Q: What does HSE06 give for an Ir₂BiO₆(112̄0) slab [P3̄1m, #162] (5.3 Å thick layer) (remark: not the ground state)?
A: The largest spin moment on one atom is 0.262 μB.

Task: estimate the HSE06 result for a Eu₂RuH₆(110) slab [Fm3̄m, #225] (10.4 Å thick layer).
Answer: largest spin moment on one atom 6.858 μB

Q: What does PBEsol give for La substituting for V in scheelite-type LuVO4 [I41/a] (12.5% La) (remark: doubtful: the cell's symmetry or starting geometry may have kept it from a lower structure)?
A: The largest spin moment on one atom is 0.300 μB.

Task: estimate the HSE03 result for a neutral F self-interstitial in Cs₃IrF₆ [C2/m, #12] (30-atom supercell) (remark: doubtful: differences from other cells or methods may come from unequal k-meshes, smearings or other settings).
Answer: largest spin moment on one atom 0.639 μB

Q: What does r2SCAN+rVV10 give for MnBiAsO5 [P-1]?
A: The largest spin moment on one atom is 4.340 μB.

Q: What does AM05 give for SrMnF₆ [R3̄m, #166]?
A: The largest spin moment on one atom is 2.362 μB.

Q: What does PBEsol+SOC give for Hf2WIrO8 [Cmmm] (remark: doubtful)?
A: The largest spin moment on one atom is 0.138 μB and the largest orbital moment on one atom, in size is 0.033 μB.

Q: What does HISS give for a neutral O vacancy in a sheet of vanadium trifluoride oxide (40-atom supercell) (remark: doubtful: differences from other cells or methods may come from unequal k-meshes, smearings or other settings)?
A: The largest spin moment on one atom is 1.529 μB.

Task: estimate the vdW-DF2 result for VRe2O8 [P-3m1].
Answer: largest spin moment on one atom 1.966 μB

Q: What does WC give for a neutral F vacancy (3-fold site) in K₃SiF₇ [P4/mbm, #127] (44-atom supercell) (remark: doubtful: differences from other cells or methods may come from unequal k-meshes, smearings or other settings)?
A: The largest spin moment on one atom is 0.541 μB.

Q: What does r2SCAN give for a sheet of MoTlOCl4?
A: The largest spin moment on one atom is 0.470 μB.

Task: estimate the HSE06 result for YCr₄Cu₃O₁₂ [Im3̄, #204] (remark: doubtful).
Answer: largest spin moment on one atom 2.281 μB

Task: estimate the r2SCAN+D3(BJ) result for Mg₁₂W₆O₂₉N [Cm, #8].
Answer: largest spin moment on one atom 0.630 μB

Q: What does LDA give for K₂MoOF₅ [I4mm, #107]?
A: The largest spin moment on one atom is 0.814 μB and the hole mass (harmonic mean over directions) is 7.725 m_e.

Task: estimate the r2SCAN+rVV10 result for BaCu₃O₄ [Cmmm, #65].
Answer: largest spin moment on one atom 0.568 μB

Task: estimate the TASK result for VMoO5 [P4/n].
Answer: largest spin moment on one atom 1.083 μB
Experiment gives VMoO5 (P4/n) an ordered moment of 0.41 μB (for V, 2 K, neutron powder diffraction).

Task: estimate the PBEsol result for Tl2MnSnCl6 [R-3] (remark: not the ground state).
Answer: largest spin moment on one atom 4.371 μB

Q: What does LDA+U give for La₃MnAlS₇ [P6₃, #173] (remark: not the ground state)?
A: The largest spin moment on one atom is 4.463 μB.

Q: What does r2SCAN give for MnBiS₂Cl [Pnma, #62] (remark: not the ground state)?
A: The largest spin moment on one atom is 4.513 μB.

Q: What does PBEsol give for Na₂NiSnO₄ [P2/m, #10]?
A: The largest spin moment on one atom is 1.528 μB.

Q: What does BEEF-vdW give for double perovskite LiLa₂RuO₆ (remark: not the ground state)?
A: The largest spin moment on one atom is 1.925 μB.
When LiLa2RuO6 (P21/c) is measured, the ordered moment is 2.2 μB (for Ru, give or take 0.2, by neutron diffraction).

Q: What does HSE06 give for a VGeO₄(110) slab [I4₁md, #109] (8.9 Å thick layer)?
A: The largest spin moment on one atom is 1.032 μB.

Q: What does PBEsol give for the (11-20) surface of NaTl2CrCl6 [P-3m1] (13.8 Å film)?
A: The largest spin moment on one atom is 2.718 μB.

Task: estimate the HISS result for a (110) film of Cs₂LiFeCl₆ (thickness ≈ 14 Å, I substituted for the outermost Cl).
Answer: largest spin moment on one atom 4.242 μB

Task: estimate the r2SCAN+rVV10 result for PbMn₂I₆ [C2/m, #12].
Answer: largest spin moment on one atom 4.646 μB

Task: estimate the HSE06 result for YFeF₆ [C2/m, #12].
Answer: largest spin moment on one atom 4.255 μB

Q: What does LDA+U give for BaTi₂HfO₆ [Pmn2₁, #31]?
A: The largest spin moment on one atom is 0.873 μB.

Q: What does rMS-RPBEl give for CsCeS₂ [R3̄m, #166]?
A: The largest spin moment on one atom is 0.942 μB.

Q: What does DSH give for a neutral Si vacancy (next to 3 Ge and 1 Si) in ordered Ge₀.₃₇₅Si₀.₆₂₅ [I4̄2m, #121] (64-atom supercell)?
A: The largest spin moment on one atom is 0.182 μB.

Task: estimate the BEEF-vdW result for Ru incorporated on the Ga sublattice (site 2 of 2) in CaGa₄O₇ [C2/c, #15] (1-in-16 replacement) (remark: doubtful: differences from other cells or methods may come from unequal k-meshes, smearings or other settings).
Answer: largest spin moment on one atom 0.732 μB

Q: What does r2SCAN give for CdCoC₂O₆ [R3̄, #148]?
A: The largest spin moment on one atom is 2.668 μB.

Q: What does r2SCAN+rVV10 give for an Y₂NiF₈(110) slab [C2/m, #12] (11.0 Å thick layer)?
A: The largest spin moment on one atom is 1.749 μB.